Computed values

RbCuZrS3 [No. 63] by r²SCAN → a 3.771 Å, b 14.789 Å, lattice constant c 9.831 Å; vs lab value: a = 3.76 Å (single crystal, 293 K, single-crystal X-ray diffraction, on the paper's own axes)
cubic double perovskite strontium aluminum niobate by HSEsol → static relative permittivity 25.2; vs lab value: static permittivity = 18.7 (polycrystal, 90 K, capacitance bridge)
half-Heusler MnPtSn [F-43m] by optB86b-vdW → Mn spin moment 3.68 μB; vs lab value: ordered moment = 3.52 μB (cubic half-Heusler, for Mn, 2 K, powder neutron diffraction)
Rb5Li6B11O22 [No. 5], structure relaxed at the r²SCAN level by PBE0 → calculated minimum vertical gap between the valence and conduction bands 7.01 eV
NaCl-type terbium nitride by HSE06 → polycrystalline shear modulus G 130 GPa, effective isotropic Young modulus Y 311 GPa, Poisson's ratio of a randomly oriented polycrystal 0.197, C11 344 GPa, C12 84.2 GPa, C13 84.2 GPa
orthorhombic cesium lead bromide [No. 62] by r2SCANh → C33 20.4 GPa, C44 5.9 GPa, C66 7.0 GPa
Ti3GeC2 MAX phase by RPBE → formation energy from the elements -0.81 eV per atom
SrMn2As2 [No. 164] by AM05 → average volume per atom 21.2 Å^3/atom
grossite (calcium dialuminate) by HSE06+D3 → formation energy from the elements -3.20 eV per atom; vs lab value: formation enthalpy = -3999.1 kJ/mol (298 K)
α-MoO3 [Pnma], on the r2SCAN+rVV10 structure by LC-ωPBE → calculated E_gap 8.63 eV; vs lab value: optical gap = 3.05 eV (direct edge, optical spectra)
B2 YMg by LDA → formation energy from the elements -0.11 eV per atom; vs lab value: formation enthalpy = -25.2 kJ/mol (powder)
BaCuSeF [No. 129], structure relaxed at the r²SCAN level by HSE06 with spin-orbit coupling → calculated minimum vertical gap between the valence and conduction bands 2.47 eV; vs lab value: band gap = 3.0 eV (P4/nmm, 298 K, bulk, undoped)
tetratitanium heptoxide (Ti4O7) [No. 2] by PBEsol → average volume per atom 10.4 Å^3/atom; vs lab value: volume = 10.59 Å³/atom (diffraction)
KTO (KTaO3) [No. 221] by PBEsol → highest zone-centre mode frequency (LO/TO splitting included) 789 1/cm
HfMo2 [No. 227] by optB88-vdW → a 7.557 Å; vs lab value: a = 7.555 Å (η, MgCu2 type)
antimony trifluoride (SbF3) [No. 40] by PBE+D3 → average volume per atom 16.6 Å^3/atom; vs lab value: volume = 16.76 Å³/atom (diffraction)